DFT results

Q: What does SevenNet-0 (machine-learned potential) give for Ca2LaTaO6 in #148 (remark: without LO-TO splitting)?
A: The highest phonon wavenumber at q = 0 (without LO–TO splitting) is 719 cm⁻¹.

Task: estimate the DFT-PBEsol result for CaLaRh2 in #123.
Answer: lowest ω_opt(Γ) (< 0 if imaginary) 80.74 cm⁻¹, phonon-induced electrical resistivity parallel to the basal plane at 300 K 19.44 micro-ohm cm, c-axis electron-phonon resistivity at 300 K 14.65 micro-ohm cm, EPC constant λ 0.336 and electronic mean free path ℓ at 300 K 8.664 nm

Task: estimate the DD-RSH-CAM result for Lu2O2S in #164.
Answer: computed lowest direct band-gap energy E_dir 4.938 eV
Experiment gives it an optical gap of 4.48 eV (at an unstated temperature, by diffuse reflectance, on a powder).

Task: estimate the BEEF-vdW result for NbWS4 in Amm2.
Answer: cell volume per atom 20.3 A^3/atom

Task: estimate the r²SCAN+D3(BJ) result for Ti2HgCl4 in #12.
Answer: ΔH_f -1.52 eV/atom

Task: estimate the SCAN+rVV10 result for GeSi5 in #156 (-1.5% biaxial strain in the (0001) plane).
Answer: cell volume per atom 19.8 A^3/atom

Task: estimate the vdW-DF3-opt1 result for ZrPdCuSn in #216 (remark: without LO-TO splitting).
Answer: highest phonon wavenumber at q = 0 (without LO–TO splitting) 165 cm⁻¹

Q: What does DFT-PBEsol give for BaCdGa in #194?
A: The B_0 is 32 GPa.

Q: What does r²SCAN+D3(BJ) give for ordered Au2Te0.5Se0.5 in #99?
A: The highest zone-center phonon frequency of the computed cell is 212.9 cm⁻¹.

Q: What does HSE06+D3(BJ) give for AsS2 in #12 (remark: without LO-TO splitting)?
A: The highest phonon wavenumber at q = 0 (without LO–TO splitting) is 509 cm⁻¹.

Task: estimate the r²SCAN+D3(BJ) result for ordered BCl1.5I1.5 in #174 (at 0.5 GPa).
Answer: lowest ω_opt(Γ) (< 0 if imaginary) 35.54 cm⁻¹

Task: estimate the DFT (LDA) result for WMoPt2 in P4/mmm.
Answer: computed energy gap 0.00 eV